First-principles data

We ran r2SCAN on ordered Si₀.₅Ge₀.₂₅Sn₀.₂₅ in P3m1, No. 156 and found that its unit cell dimension a is 4.074 Å and its cell parameter along the c axis is 13.46 Å.
When the (100) surface of Co3Al8 in C2/m (8.1 Å film) is calculated with SevenNet-0 (machine-learned potential), the γ_surf is 0.7 J/m².
We ran PBE on L10 FePd in P4/mmm and found that its electronic DOS in a window of about ±0.2 eV centered on the Fermi energy is 0.616 states/eV per atom, its Fermi-surface average of vF is 4.799 10⁵ m/s, its electron spin polarization in an energy window around EF is -57.44 % and its highest spin magnetic moment among all atomic sites is 2.918 μ_B. Experiment gives FePd (P4/mmm) an ordered moment of 3.01 μB (for Fe, extrapolated from room temperature to 0 K, by neutron diffraction).
We ran PBEsol on FeB-type zirconium monosilicide ((001) biaxial strain, ε∥ = -1.6%) and found that its unit cell dimension a is 6.837 Å, its length of lattice vector b is 3.715 Å and its cell parameter along the c axis is 5.317 Å. Experimentally, ZrSi (Pnma) has a = 6.968, b = 3.778, c = 5.291 Å (diffraction, on the paper's own axes).
When TaNbAsP in Imm2 is calculated with PET-OMAD-S (machine-learned potential) (remark: without LO-TO splitting), the highest-frequency Γ mode without LO–TO splitting is 371 cm-1.
We ran PET-MAD-S 1.6 (machine-learned potential) on Sn₃PbC₂Ge₂ in R3m, No. 160 and found that its bulk modulus B is 45 GPa.
We ran r2SCAN on Sn₃PbSe₄ in Pm3̄m, No. 221 and found that its calculated density is 6.571 g/cm³, its average nearest-neighbour interatomic distance is 3.028 Å, its unit cell dimension a is 6.057 Å, its average bond length from Pb to its 6 closest atoms is 3.028 Å and its average bond length from Sn to its 6 closest atoms is 3.028 Å.
When the (1 0 0) facet of Y₂Si₃N₄O₃ melilite (11.5 Å thick) is calculated with HSE06@PBE, the computed lowest direct bandgap is 2.881 eV.